Calculated properties

[PBE0] KYHf2O6 [P4/mmm], on the lattice of KLaHf2O6: calculated smallest direct gap = 5.742 eV
[LDA+U] titanium(III) oxybromide, isolated sheet: work function = 5.03 eV
[DFT (PBE)] Ba₂SrTi₃O₉ [Pm, monoclinic], +1.6% (001) biaxial strain (remark: doubtful): hole mass (harmonic mean over directions) = 1.259 m_e
[r2SCAN meta-GGA] zirconium titanate [I-4m2, tetragonal], -1% (001) biaxial strain: mean electron effective mass = 0.83 electron masses
[HSE06 hybrid DFT] MgAl₂SiO₆ [P-6m2, hexagonal]: calculated band gap = 2.88 eV
[PET-MAD-S 1.6 (machine-learned potential)] Ti₂Ta₃C₅ [C2/m, monoclinic]: volume = 10.7 Å³ per atom
[MACE-MPA-0 (machine-learned potential)] HgHfCO [P3m1]: lowest optical phonon at the zone centre (negative if imaginary) = 25.05 cm⁻¹
[PET-OMat-S (machine-learned potential)] GaBP₂ [R3m, rhombohedral] (remark: without LO-TO splitting): highest zone-center phonon frequency = 711 cm⁻¹
[PBE+D3(BJ)] GaAl2P3 [Cmc21], Cmc21 order with 56% unlike pairs (remark: doubtful: it includes the strain energy of another functional's geometry): energy relative to the Cm order = 0.466 meV/atom
[PET-MAD-S 1.6 (machine-learned potential)] NaSr₂CBr [P4mm, tetragonal], +1.5% [100] uniaxial strain: volume = 29.9 Å³ per atom
[DFT (PBEsol)] Sn3GeSi8 [Cm], +2% uniaxial strain along [010]: volume = 23.7 Å³ per atom
[DFT-LDA] Ni4N [Pm-3m] (remark: without LO-TO splitting): highest zone-center phonon frequency = 619 cm⁻¹
[MACE-MPA-0 (machine-learned potential)] Sn₂CSi [P2₁/m, monoclinic]: formation energy = 0.43 eV per atom
[DFT (PBEsol)] Sr₂TiRuO₆ [P4/mmm, tetragonal], P = 6 GPa (remark: doubtful): spin polarisation near the Fermi level = 18.43 %, largest spin moment on one atom = 0.321 μB
[rev-vdW-DF2] α-anhydrous magnesium chloride [R-3m, rhombohedral]: volume = 22.1 Å³ per atom [measured: volume 21.88 Å³/atom (diffraction)]
[r2SCAN meta-GGA] TiHfCN [R3m]: formation energy = -1.57 eV per atom
[DFT-LDA] lead(II) titanate, isolated sheet (remark: doubtful): hole mass (harmonic mean over directions) = 1.898 m_e
[r2SCAN meta-GGA] CdGeFe₂O₅ [P2₁/m, monoclinic]: net magnetic moment = 0.00 μB per atom
[rigid-ion Morse (force field)] MgZn₃O₄ [Amm2, orthorhombic], -0.8% [010] uniaxial strain: energy relative to the unstrained cell = 0.225 meV/atom, uniaxial stress, positive in tension = -0.785 GPa
[r2SCAN meta-GGA] LaNbCoAu [Amm2, orthorhombic], keeping the LaZrCoAu lattice: density of states within about 0.2 eV of the Fermi level = 0.977 states/eV per atom, mean Fermi velocity = 2.792 10⁵ m/s
[GFN1-xTB (tight binding)] Si₂GeSn [P-4m2, tetragonal], -1.2% (001) biaxial strain: energy relative to the unstrained cell = 2.169 meV/atom, mean in-plane stress, positive in tension = -1.164 GPa
[r2SCAN meta-GGA] ZrHf₃Si₈ [Amm2, orthorhombic]: volume = 16.3 Å³ per atom
[DFT (PBEsol)] lanthanum lutetium oxide [P3m1, trigonal]: bulk modulus = 136 GPa
[HSE06 hybrid DFT] hafnium zirconate [R-3m, rhombohedral]: calculated band gap = 5.11 eV
[RPBE+D3] InGa₃S₄ [P3m1, trigonal] (remark: doubtful: it includes the strain energy of another functional's geometry): formation energy = -0.68 eV per atom
[DFT (PBEsol)] HfTiV₂Si₄ [Pm, monoclinic]: volume = 14.3 Å³ per atom
[DFT (PBE)] RuNiAl₂ [P4mm, tetragonal]: density of states within about 0.4 eV of the Fermi level = 0.463 states/eV per atom
[DFT (PBEsol)] Zr₄Al₃C₆ [P6₃/mmc, hexagonal], P = 2.5 GPa: density of states within about 0.4 eV of the Fermi level = 0.096 states/eV per atom
[PET-MAD-S 1.6 (machine-learned potential)] Hf₂AuCuSi₄ [P-4m2, tetragonal], +1.6% (110) biaxial strain: volume = 16.2 Å³ per atom
[SevenNet-l3i5+D3(BJ) (machine-learned potential)] HfTiCl₈ [P2, monoclinic]: volume = 25.9 Å³ per atom
[rVV10] AlB3N4 [C2/m], -1% biaxial strain in the (001) plane (remark: doubtful: the cell may not be fully relaxed): volume = 9.1 Å³ per atom
[HSE03] In₃GaTe₂Se₂ [P3m1, trigonal], -1.5% [1-100] uniaxial strain: calculated band gap = 0.77 eV